Computed values

crystal & space group & case & functional & remark & ionization energy [eV] & measured \\
\hline
(010) monoclinic Al$_{2}$GeSiO$_{7}$ surface & Cm, #8 & film thickness 3.9 Å & r2SCAN+D3(BJ)-ATM & doubtful: the cell's symmetry or starting geometry may have kept it from a lower structure & 5.96 & - \\
(100) tetragonal SnO$_{2}$ surface & I4/m, #87 & film thickness 10.7 Å & DFT-PBEsol & - & 7.26 & SnO2 (P42/mnm): ionisation energy 7.9 eV (valence band maximum relative to vacuum) \\
GeSb2Se2Te2 & - & sheet & RPBE & doubtful & 5.71 & - \\
(10$\bar{1}$0) wurtzite GaP surface & - & film thickness 13.4 Å & HSE06@PBE & - & 5.67 & GaP (F-43m): ionisation energy 6 eV (approximate) \\
(11$\bar{2}$0) trigonal InBPSb surface & P3m1, #156 & film thickness 5.9 Å & HSE06@PBE & - & 5.17 & - \\
(110) zinc-blende InSb surface & F$\bar{4}$3m, #216 & film thickness 11.5 Å & DFT-PBEsol & - & 4.54 & ionisation energy 4.77 eV (single crystal, (110) face, 300 K, p-type, 5e14 cm-3, photoelectric emission) \\
PbFI & - & 2D sheet, biaxial strain ε$_{∥}$ = +1.5% & DFT-PBE & - & 6.63 & - \\
SnPbSTe & R3m & (11-20) surface, 11.0 Å film & DFT (r2SCAN) & - & 4.49 & - \\
monoclinic InS & C2/m, #12 & 2D sheet, 3 ML & HSE06@PBE & - & 6.24 & - \\
(100) β-Ga$_{2}$O$_{3}$ surface & C2/m, #12 & film thickness 11.9 Å & DFT-PBEsol & - & 7.07 & - \\
alpha-GeSe & - & 2D sheet, 2 ML & DFT (LDA) & - & 4.93 & GeSe (orthorhombic (GeS-type, Pnma)): ionisation energy 5.47 eV (photoemission) \\
Pb3S2Se & I4/mmm & (110) surface, 6.0 Å film & DFT-PBEsol & - & 4.36 & - \\
(110) orthorhombic Al$_{2}$InN$_{3}$ surface & Cmc2$_{1}$, #36 & film thickness 14.7 Å & PW91 & - & 5.31 & - \\
Na3AsS4 & P-421c & (001) surface, 18.0 Å film & rev-vdW-DF2 & - & 6.04 & - \\
(11$\bar{2}$0) rhombohedral Cd$_{2}$SSe surface & R$\bar{3}$m, #166 & film thickness 3.9 Å & DFT-PBEsol & - & 5.29 & - \\
(001) cubic ZrOSe surface & P2$_{1}$3, #198 & film thickness 11.6 Å & DFT-PBEsol & - & 4.50 & - \\
(001) monoclinic Ge$_{2}$Si$_{3}$ surface & C2/m, #12 & 5.3 Å layer with hydrogen surface passivation & AM05 & - & 5.12 & - \\
(010) monoclinic Mg$_{2}$STe surface & Cm, #8 & film thickness 4.3 Å & hybrid DFT (HSE06) & - & 6.63 & - \\
orthorhombic GeAsSe & Pnna, #52 & 2D sheet, 3 ML & r2SCAN+D3(BJ) & - & 5.86 & - \\
hexagonal BN & P$\bar{6}$m2, #187 & 2D sheet, 1-layer & DFT (LDA) & - & 6.09 & - \\
SnMg$_{2}$Br$_{6}$ & - & neutral Sn antisite on the Mg site (Sn$_\text{Mg}$) in a sheet, periodic cell with 27 atoms & DFT-PBEsol & - & 6.31 & - \\
orthorhombic GeS & Pnma, #62 & 2D sheet, 2 ML & HSE06@PBE & - & 5.16 & GeS (orthorhombic layered, Pnma): ionisation energy 5.74 eV (XPS) \\
(010) monoclinic Al$_{2}$PAs surface & Cm, #8 & film thickness 6.0 Å & DFT-PBE & - & 5.44 & - \\
(100) orthorhombic ZrHfO$_{4}$ surface & Pmmn, #59 & film thickness 7.1 Å & PBE0@PBE & - & 7.39 & - \\